Computed values

ordered In0.75Ga0.25Se0.75S0.25 (#156) by DFT (LDA) => formation energy -0.54 eV/atom
Tl3AlGa2S3Se3 (Cm) by DFT-r2SCAN (remark: doubtful) => hole mass (harmonic mean over directions) 0.476 m_e
3C-SiC (F-43m), +2.4% uniaxial strain along [001] by EDIP (force field) => volume 10.5 Å³/atom [measured: unstrained SiC (F-43m): volume 10.35 Å³/atom (diffraction)]
ordered Sc0.25Ga0.25Al0.5N (#111), +0.8% (001) biaxial strain by DFT-PBEsol => lowest optical phonon at the zone centre (negative if imaginary) 205.1 cm⁻¹, mean electronic relative permittivity 5.720
Bi2InSbSe6 (#160) by rVV10 => formation energy -0.37 eV/atom
MgLiSn (#216), uniaxially strained by +1% along [111] by DFT-PBEsol => density of states within about 0.2 eV of the Fermi level 0.429 states/eV per atom, mean Fermi velocity 8.319 10⁵ m/s, energy relative to the unstrained cell 0.177 meV/atom
Be3CdO4 (#38) by MACE-MPA-0 (machine-learned potential) => volume 9.8 Å³/atom
TaNbO5 (#11) by HSE06@PBE => computed band gap 4.09 eV
Zr4CN3 (#221), -3% (001) biaxial strain by rSCAN => density of states within about 0.2 eV of the Fermi level 0.262 states/eV per atom
Zr5C2N3 (#12), under +5.4% shear between [010] and [100] by DFT-PBE => computed band gap 0.00 eV
ordered Ba0.75Sr0.25O (#221), under +1.5% shear between [110] and [001] by DFT-PBE => mean distance to the nearest neighbour 2.752 Å, shortest distance from O to its first shell of neighbours 2.752 Å, longest distance from O to its first shell of neighbours 2.752 Å
Sc3BPb (Pm-3m), +1.5% shear strain between [110] and [001] by DFT-PBE => density of states within about 0.2 eV of the Fermi level 0.275 states/eV per atom, energy relative to the unstrained cell 0.849 meV/atom, shear stress 0.881 GPa
elemental sulfur (#12) by DFT-PBEsol => mean distance from the S site to its 6 nearest neighbours 2.582 Å
MnNi2 (I4/mmm) by LAK (remark: not the ground state) => density of states within about 0.2 eV of the Fermi level 0.508 states/eV per atom, mean Fermi velocity 5.006 10⁵ m/s, spin polarisation near the Fermi level -38.90 %
CdZn2Te3 (C2221), +0.75% biaxial strain in the (100) plane by revPBE+D3 => electron effective mass 0.09 m_e
FeCoNi2B2 (Fmm2) by DFT-PBE => lattice constant a 4.210 Å, lattice constant b 7.193 Å, lattice constant c 7.048 Å, density 7.899 g/cm³, mean distance to the nearest neighbour 2.132 Å
In3NAsSb (#156) by DFT-PBEsol => lattice constant a 4.106 Å, lattice constant c 20.86 Å, density 6.053 g/cm³, mean distance to the nearest neighbour 2.446 Å, shortest distance from As to its first shell of neighbours 2.567 Å, longest distance from As to its first shell of neighbours 2.611 Å
SrSnNb2O6 (#123) by DFT-PBEsol => density 6.239 g/cm³, mean distance to the nearest neighbour 2.172 Å, lattice constant a 4.019 Å, lattice constant c 8.044 Å, mean distance from the Sr site to its 12 nearest neighbours 2.823 Å
KCrS2 (R-3m) by DFT-PBEsol => volume 19.6 Å³/atom [measured: volume 19.99 Å³/atom (diffraction)]
Ti6GaBSb (#174), at p = 12 GPa by DFT-PBE => change in volume -7.646 %
Pb2SnS2Te (#71), -4.5% (001) biaxial strain, out-of-plane dimension fixed by mBJ => computed band gap 0.00 eV
ordered Cd0.5Hg0.5S0.5Se0.5 (#160) by Stillinger-Weber (force field) => volume 26.4 Å³/atom
Sc3Fe2AlO9 (#65) by DFT-PBEsol => magnetic moment 0.16 μB/atom
Ta2W3N5 (#8) by DFT (LDA) => density of states within about 0.2 eV of the Fermi level 0.426 states/eV per atom
Mn6GaSn (#187) by SevenNet-l3i5 (machine-learned potential) => volume 13.9 Å³/atom
La2TiNiO6 (#123) by DFT-PBEsol => volume 11.5 Å³/atom
ordered Ge0.4Si0.6 (#44) by DFT-r2SCAN => volume 21.1 Å³/atom
Al2SnO5 (Cmcm), +0.8% biaxial strain in the (001) plane by MACE-MPA-0 (machine-learned potential) => volume 11.4 Å³/atom
Cs2Au2I3Cl3 (Fmm2), +2.4% uniaxial strain along [001], other dimensions held by HSE06@PBE => computed smallest direct gap 1.050 eV
L12 FePd3 (Pm-3m) by DFT-PBE => bulk modulus 169 GPa [measured: bulk modulus 183 GPa (atomically ordered cubic (Cu3Au type), high-pressure powder neutron diffraction)]
ordered InSbP0.5As1.5 (#25) by SevenNet-l3i5 (machine-learned potential) => formation energy -0.04 eV/atom
EuFe2Co2Ge2 (Pnnm) by PBE+U => lattice constant a 6.810 Å, lattice constant b 7.828 Å, lattice constant c 3.987 Å